Simulation summary

Compound  Space group  Case  experiment  Theory  Remark  Result
CSi7  Amm2, #38  biaxially strained by -2.4% in the (001) plane  -  PBEsol  -  density of states within about 0.2 eV of the Fermi energy 0.095 states/eV per atom
CuAu-ordered InGaSb2  P-4m2  -  -  PBE  -  volumetric mass density 5.342 g/cc; mean nearest-neighbour distance 2.755 Å; a-axis lattice constant 4.546 Å; lattice parameter c 6.437 Å; average nearest-neighbor distance at the 4-coordinate Sb site 2.787 Å
CoCu2  Fm-3m, #225  -  -  optB88-vdW  doubtful: the average over energy may be far from the value at the Fermi level itself, and can even change the other way  density of states within about 0.2 eV of the Fermi energy 1.798 states/eV per atom
2H-barium manganese trioxide  P63/mmc, #194  -  -  LDA  -  frequency of the lowest Γ-point optical mode (negative values denote imaginary frequencies) 74.83 cm^-1
Mg2Pt3Zn  R-3m, #166  -  -  MACE-MPA-0 (machine-learned potential)  -  polycrystalline shear modulus in the Voigt-Reuss-Hill approximation 49.23 GPa; E_VRH 130.6 GPa; single-crystal elastic constant C11 203.2 GPa; single-crystal elastic constant C12 81.37 GPa; single-crystal elastic constant C13 83.05 GPa; single-crystal elastic constant C33 232.0 GPa
CaCo5HfNi5  Cmm2, #35  [010] axis strained uniaxially by -1.2%  -  LDA  -  density of states within about 0.4 eV of the Fermi energy 1.340 states/eV per atom; DOS spin polarization near EF -41.37 %; largest local spin magnetic moment μ_spin 1.318 μ_B; strain energy 1.277 meV per atom; applied uniaxial stress (σ > 0 for tension) -2.636 GPa
O6PbSrTiZr  P4mm, #99  [001] axis strained uniaxially by +1.5%  -  PBEsol  -  a-axis lattice constant 3.972 Å; lattice parameter c 8.415 Å; volumetric mass density 6.629 g/cc; mean nearest-neighbour distance 2.078 Å; minimum first-shell coordination distance d_min of Ti 1.779 Å; d_max from Ti to its first coordination shell 2.181 Å
Bi2FeO6Ru  R3, #146  -  -  MACE-MPA-0 (machine-learned potential)  -  frequency of the lowest Γ-point optical mode (negative values denote imaginary frequencies) 75.30 cm^-1
cadmium germanium nitride  P3m1, #156  -  -  PBE  -  density of states within about 0.2 eV of the Fermi energy 0.141 states/eV per atom; mean Fermi speed 1.787 10⁵ m/s; polycrystalline shear modulus in the Voigt-Reuss-Hill approximation 41.48 GPa; E_VRH 110.8 GPa; single-crystal elastic constant C11 149.1 GPa; single-crystal elastic constant C12 84.04 GPa
NaBa2LaTi4O12  P4/mmm  -  -  vdW-DF-C09  -  calculated smallest valence-to-conduction band gap at the same k-point 1.774 eV
magnesite (MgCO3)  R-3c  -  density 3 g/cm³ (magnesite), a = 4.635, c = 15.019 Å (297 K, diffraction)  r2SCAN  -  volumetric mass density 3.034 g/cc; mean nearest-neighbour distance 1.450 Å; a-axis lattice constant 4.634 Å; lattice parameter c 14.89 Å; average nearest-neighbor distance at the 6-coordinate Mg site 2.094 Å
FeNi3  R-3m, #166  -  FeNi3 (Pm-3m): saturation moment per atom 1.183 μB (magnetic induction)  PBEsol  -  magnetization M 1.08 μ_B/atom
NbO5Ta  P2/m, #10  biaxially strained by +0.75% in the (001) plane  -  PBEsol  -  strain energy 1.689 meV per atom; direction-averaged in-plane stress σip (positive for tension) 2.863 GPa
AsIn5PSb3  R3m, #160  -  -  PET-MAD-S 1.6 (machine-learned potential)  -  E_f -0.25 eV/atom
AlB2P3  P3m1  -  -  r²SCAN+D3(BJ)  -  density of states within about 0.4 eV of the Fermi energy 0.286 states/eV per atom
CuSc2Al3O8  P1  -  -  MACE-MPA-0 (machine-learned potential)  doubtful; without LO-TO splitting  highest Γ-point phonon frequency 706 cm^-1
AuPd2  Immm, #71  [100], [010] shear strain component = +6.75%  -  PET-MAD-S 1.6 (machine-learned potential)  -  frequency of the lowest Γ-point optical mode (negative values denote imaginary frequencies) 95.07 cm^-1
B4In2N3P3  Amm2, #38  -  -  PET-OMAD-S+D3(BJ) (machine-learned potential)  -  frequency of the lowest Γ-point optical mode (negative values denote imaginary frequencies) -389.2 cm^-1
CaAgAs  P63/mmc  -  -  r2SCAN  doubtful: it includes the strain energy of another functional's geometry  E_f -0.86 eV/atom
ZnO  F-43m  -  band gap 3.27 eV (zinc blende)  vdW-DF-cx  -  calculated smallest valence-to-conduction band gap at the same k-point 0.812 eV
CrMn2GaN  P4/mmm  P4/mmm order with 33% unlike pairs  -  SevenNet-l3i5 (machine-learned potential)  -  polycrystalline shear modulus in the Voigt-Reuss-Hill approximation 91.31 GPa; E_VRH 235.8 GPa; highest Gamma-point phonon wavenumber of the calculated cell 761.0 cm^-1; energy per atom referenced to the Pmm2 atomic arrangement 3.706 meV per atom; Poisson's ratio from the Hill-averaged bulk and shear moduli 0.291; longitudinal acoustic velocity (polycrystalline average) 6.418 km s⁻¹
AsGa2Lu2P2Sb  Pmm2, #25  -  -  PBE  -  mean atomic volume 28.0 A^3/atom
IrO4Ru  P-421m, #113  -  -  MACE-MPA-0 (machine-learned potential)  -  mean atomic volume 11.0 A^3/atom
SSeW  -  2D form, biaxially strained in plane by +1.6%  -  Stillinger-Weber (force field)  -  strain energy 7.026 meV per atom; average in-plane stress (tensile positive) 2.274 N/m